CsCuO$_{2}$ (space group #63), biaxial ε$_{∥}$ = +1.5%, (001) plane
functional: DFT-PBEsol
volume: 22 Å³ per atom
observed: unstrained CsCuO2 (Cmcm): volume 21.59 Å³/atom (diffraction)

antifluorite Rb$_{2}$S
functional: PET-MAD-S 1.6 (machine-learned potential)
volume: 39 Å³ per atom
observed: volume 37.31 Å³/atom (diffraction)